Simulation summary

When Pt2Au2Be in P63/mmc is calculated with r2SCAN meta-GGA, the formation energy is -0.30 eV atom⁻¹.

When NaMgSb in P4/nmm, no. 129 (temperature: 300) is calculated with r2SCAN+rVV10, the κ_L along the highest-κ direction at 300 K (r2SCAN, BTE) is 3.23 W/(m K), the directionally averaged lattice thermal conductivity κ_l at 300 K for a monoisotopic composition (Peierls–Boltzmann equation, r2SCAN) is 2.84 W/(m K), the relative weight of four-phonon processes in the scattering of heat-conducting phonons at 300 K (r2SCAN Boltzmann transport) is 17.3 %, the r2SCAN BTE mean free path Λ_50 at 50% thermal conductivity accumulation at 300 K is 20.8 nm, the BTE-calculated LTC along the a axis at 300 K using r2SCAN is 3.23 W/(m K) and the lattice thermal conductivity along the b axis at 300 K (BTE, r2SCAN) is 3.23 W/(m K).

We ran r2SCAN meta-GGA on MgPtH in P4/mmm and found that its computed energy band gap is 0.00 eV.

We ran r2SCAN+U on NiMnO2F2 in P2/c, no. 13 and found that its bulk modulus is 155 GPa.

When Ca2Pd2Zn in Immm, no. 71 (spin-orbit: if heavy) is calculated with r2SCAN meta-GGA, the electrical resistivity of a square nanowire 8 nm wide at 300 K (r2SCAN, with any SOC correction) is 14.1 μΩ-cm.

We ran r2SCAN meta-GGA on a (001)-oriented surface of Al3AsS3 in Cm, no. 8 and found that its surface formation energy is 0.54 J/m2.

When Ni2(AsO4)F in Cc, no. 9 (temperature: 300) is calculated with HSE06 hybrid DFT, the τ_4ph⁻¹/τ_tot⁻¹ for heat-carrying phonons at T = 300 K (HSE06, Boltzmann equation) is 5.1 % and the κ-weighted median phonon MFP (HSE06, BTE, 300 K) is 44.6 nm.

We ran r2SCAN meta-GGA on Cs4Zn7Sn6Sb10 in R3c, no. 161 (temperature: 300) and found that its κ_L along the highest-κ direction at 300 K (r2SCAN, BTE) is 1.24 W/(m K), its directionally averaged lattice thermal conductivity κ_l at 300 K for a monoisotopic composition (Peierls–Boltzmann equation, r2SCAN) is 1.22 W/(m K), its relative weight of four-phonon processes in the scattering of heat-conducting phonons at 300 K (r2SCAN Boltzmann transport) is 11.0 %, its r2SCAN BTE mean free path Λ_50 at 50% thermal conductivity accumulation at 300 K is 57.0 nm, its BTE-calculated LTC along the a axis at 300 K using r2SCAN is 1.20 W/(m K) and its lattice thermal conductivity along the b axis at 300 K (BTE, r2SCAN) is 1.20 W/(m K).

When the (110) surface of BaSrSi in F-43m is calculated with r2SCAN+rVV10, the surface formation energy is 0.59 J/m2.

When DyBi2O4Cl in P4/mmm is calculated with HSE06 hybrid DFT, the formation energy is -2.06 eV atom⁻¹.

We ran r2SCAN meta-GGA on AlB2-type VB2 and found that its net spin moment is 0.00 μ_B/atom.

When Bi4CuSnIr7Se11 in R3, no. 146 (temperature: 600, bands: hse06, carriers: electrons, doping: 19) is calculated with perturbation theory (r2SCAN), the high-frequency dielectric constant ε_∞ used in the AMSET calculation is 20.3.

When Ra2CaWO6 in Fm-3m, no. 225 (temperature: 900, bands: hse06, carriers: electrons, doping: 19) is calculated with phonons at Γ and the response to a field (r2SCAN+U), the static dielectric constant used in AMSET is 24.1 and the effective phonon energy for polar optical scattering is 57 meV.

We ran r2SCAN meta-GGA on the (101) surface of LaLuTi2O5S2 in I4mm and found that its surface formation energy is 0.98 J/m2.

When MnNiAl2 in I4/mmm, no. 139 is calculated with r2SCAN, Reuss's bound at 300 K, the bulk modulus in the Reuss approximation at T = 300 K from the r2SCAN meta-GGA is 114.1 GPa.

We ran optB86b-vdW on MgGaAl4 in Cmcm, no. 63 and found that its net spin moment is 0.00 μ_B/atom.

We ran r2SCAN meta-GGA on Ga2VO4 in Imma, no. 74 and found that its density is 5.80 g/cc, its formation energy with respect to competing phases is 73 meV atom⁻¹, its cohesive energy per atom is 5.24 eV atom⁻¹ and its N(E_F) is 0.11 per eV per atom.

When ZnSb2Se in R3m is calculated with HSEsol, the atomic volume is 28.1 Å³/atom.

When TaV2O6(PO4) in P4/n, no. 85 (temperature: 300, mass of: Ta, mass: 92.9) is calculated with Boltzmann equation in r2SCAN+U, with Ta's mass set to 92.9, the relative coherence contribution to the lattice thermal conductivity at 300 K (BTE, r2SCAN+U, mass of one element modified) is 12.70 %, the proportion of heat-carrying phonon scattering caused by 4-phonon interactions at 300 K (Peierls-Boltzmann equation, r2SCAN with a Hubbard U correction, one element assigned a different mass) is 10.5 %, the phonon MFP at 50% κ_L accumulation at 300 K from the r2SCAN+U BTE with the atomic mass of one element modified is 20.9 nm, the r²SCAN+U phonon BTE thermal conductivity in the a direction at 300 K with a modified mass for one atomic species is 5.72 W/(m K), the lattice thermal conductivity along the b axis at 300 K (BTE, r2SCAN+U) with the atomic mass of one element modified is 5.72 W/(m K) and the lattice thermal conductivity along the c axis at 300 K (BTE, r2SCAN+U, one element's mass altered) is 2.01 W/(m K).

When Li3Mg3Pd3Si2P in Imm2, no. 44 is calculated with r2SCAN meta-GGA, the density is 4.86 g/cc, the formation energy with respect to competing phases is 144 meV atom⁻¹, the cohesive energy per atom is 3.45 eV atom⁻¹ and the N(E_F) is 0.22 per eV per atom.

When Pd2Ga in Pnma, no. 62 is calculated with r2SCAN meta-GGA, the formation energy is -0.65 eV atom⁻¹. As measured, it has a formation enthalpy of -193 kJ/mol (give or take 0.021, by high-temperature direct synthesis calorimetry).

When RhSn in P-62m, no. 189 is calculated with DFT (PBEsol), the bulk modulus is 151 GPa.

When BaPbHf2(BO3)4 in R32, no. 155 is calculated with r2SCAN meta-GGA, the formation energy is -2.97 eV atom⁻¹.

When CuAlSi2As4 in I-4, no. 82 is calculated with r2SCAN with spin-orbit coupling, the energy gap from the r2SCAN meta-GGA with spin-orbit interaction is 0.99 eV.

When Bi2SeS2 in R3m, no. 160 is calculated with strained cells' levels (r2SCAN, without spin-orbit coupling), the deformation potential constant for holes is 4.4 eV.

We ran r2SCAN meta-GGA on a (101)-oriented surface of CdV4O11 in C2/m, no. 12 and found that its ionisation energy is 7.58 eV.

We ran r2SCAN meta-GGA on ScPo in Fm-3m, no. 225 and found that its formation energy is -0.87 eV atom⁻¹.

When HfSnS3 in Pnma, no. 62 is calculated with HSE06+D3, the computed energy band gap is 1.40 eV.

When SiTeSe in I2_12_12_1, no. 24 is calculated with r2SCAN+rVV10, the atomic volume is 29.5 Å³/atom.

When SiS2 in P2_1/c, no. 14 is calculated with ensemble Monte Carlo (on r2SCAN's valleys corrected by HSE06), the electron velocity roll-off from the peak field E_p to 2E_p is 12 %, the peak drift velocity v_p of electrons is 1.00 10⁷ cm/s, the field required for 90% of maximum electron velocity is 110 kV/cm, the electron mobility parallel to the electric field (Monte Carlo) is 170 cm² V⁻¹ s⁻¹, the average energy per electron in an electric field of 20 kV/cm is 0.044 eV and the average electron velocity over the first 50 nm at 20 kV/cm is 0.26 10⁷ cm/s.

We ran r2SCAN+rVV10 on MgSiN2 in P4_12_12, no. 92 and found that its atomic volume is 10.8 Å³/atom.

When VO(AsO4) in P4/n is calculated with r2SCAN+rVV10, the density is 4.27 g/cc, the formation energy with respect to competing phases is -24 meV atom⁻¹ and the cohesive energy per atom is 5.05 eV atom⁻¹.